Simulation summary

At the CHGNet 0.3.0 (machine-learned potential) level, rhombohedral carbon in R-3, no. 148 shows an energy relative to the diamond cubic phase of 859.1 meV/atom.
As measured, Ba2InSbSe5 (Cmc21) has a band gap of 1.92 eV (powder). According to PBE0@PBE, orthorhombic Ba2InSbSe5 in Cmc21, no. 36 has a computed VBM–CBM gap of 2.0 eV.